Calculated properties

crystal & space group & case & functional & remark & ionisation energy [eV] & experiment \\
\hline
β-disodium disulfide(11-20) slab & P6$_{3}$/mmc, No. 194 & 6.7 Å thick film & DFT (PBE) & - & 3.89 & - \\
GaBSb2 & R3m & (11-20) surface, 8.0 Å film & DFT (PBEsol) & - & 4.67 & - \\
rhombohedral Ga$_{2}$TeSe & R3m, No. 160 & 2D sheet, 3-layer slab & r2SCAN+D4 & doubtful & 4.59 & - \\
orthorhombic HInO$_{2}$(100) slab & Pmn2$_{1}$, No. 31 & 4.9 Å thick film & revPBE & - & 5.81 & - \\
rhombohedral InGaNAs(11-20) slab & R3m, No. 160 & 7.1 Å thick film & RPBE & - & 4.40 & - \\
hexagonal AgCuAl$_{2}$O$_{4}$(11-20) slab & P-6m2, No. 187 & 5.8 Å thick film & vdW-DF-cx & - & 4.97 & - \\
orthorhombic GeSi$_{5}$(100) slab & Imm2, No. 44 & 3.9 Å film with H-terminated surfaces & LAK & - & 5.31 & - \\
wurtzite indium mononitride(11-20) slab & P6$_{3}$mc, No. 186 & 3.5 Å thick film & DFT (PBEsol) & - & 5.50 & - \\
CaMg2Sb2 & P-3m1 & (0001) surface, 22.4 Å film & HSE06@PBE & - & 4.16 & - \\
monoclinic elemental silicon (Si) & C2/m, No. 12 & (100) slab, 10.4 Å film with H-terminated surfaces & HSE06@PBE & - & 5.21 & - \\
orthorhombic boron nitride (BN) & Fmm2, No. 42 & 2D sheet, 3-layer slab & DFT (LDA) & - & 6.00 & - \\
Ba$_{3}$GaN$_{3}$ & - & (0001) thin film, thickness ≈ 8 Å, indices referred to the ordered cell, Sc substituted for the outermost Ga & DFT (r2SCAN) & - & 2.41 & - \\
trigonal PbSi$_{2}$(11-20) slab & P3m1, No. 156 & 4.2 Å thick film & RPBE & - & 4.72 & - \\
tetragonal HfSi$_{4}$C$_{5}$(100) slab & I-4, No. 82 & 10.6 Å thick film & DFT (PBE) & - & 5.09 & - \\
SnGe & F-43m & (110) surface, 6.5 Å film, hydrogen-capped & DFT (PBE) & - & 4.62 & - \\
CdZnSe2 & P3m1 & (11-20) surface, 8.3 Å film & HSE06@PBE & - & 6.44 & - \\
Al2CTe & - & (11-20) film, about 7 Å thick (on the ordered crystal's own axes) & DFT (LDA) & - & 4.80 & - \\
trigonal In$_{2}$PSb(11-20) slab & P3m1, No. 156 & 8.7 Å thick film & RPBE & - & 4.72 & - \\
orthorhombic GaAlAs$_{2}$(100) slab & Pmn2$_{1}$, No. 31 & 8.1 Å thick film & DFT (r2SCAN) & - & 5.65 & - \\
monoclinic Te$_{8}$Se(100) slab & C2, No. 5 & 14.8 Å thick film & DFT (LDA) & - & 4.96 & - \\
Mo2S3Se & Cm & sheet, 1 layer & DFT (LDA) & doubtful & 6.08 & - \\
rhombohedral Cs$_{4}$CdAsP(11-20) slab & R3m, No. 160 & 9.3 Å thick film & DFT (PBEsol) & - & 2.54 & - \\
zinc-blende magnesium selenide(110) slab & - & 12.6 Å thick film & PBE+D3(BJ) & - & 6.24 & - \\
orthorhombic La$_{4}$N$_{2}$S$_{3}$(100) slab & Pnnm, No. 58 & 13.6 Å thick film & DFT (PBE) & - & 2.96 & - \\
HfTiO4 & Pmn21 & (100) surface, 7.8 Å film & HSEsol & - & 8.55 & - \\
hafnium(IV) selenide (HfSe$_{2}$) & - & 2D sheet & DFT (LDA) & - & 6.65 & - \\
chalcopyrite copper indium selenide(110) slab & - & 8.3 Å thick film & PBEsol+D3 & - & 5.06 & CuInSe2 (I-42d): ionisation energy = 5.65 eV (single crystal, (011) face, photoelectron spectroscopy) \\
trigonal MgZnSe$_{2}$(11-20) slab & P3m1, No. 156 & 4.1 Å thick film & HSE06@PBE & - & 6.92 & - \\
NbSe2Br2 & P-1 & sheet, 2 layers & DFT (LDA) & - & 5.35 & - \\
rhombohedral WSSe & R3m, No. 160 & 2D sheet, 2-layer slab & RPBE & doubtful & 4.16 & - \\
GaAl2As3 & P3m1 & (11-20) surface, 8.0 Å film & optB88-vdW & - & 5.35 & - \\
orthorhombic In$_{2}$AlP$_{2}$As(100) slab & Imm2, No. 44 & 8.3 Å thick film & HSE06@PBE & - & 5.75 & - \\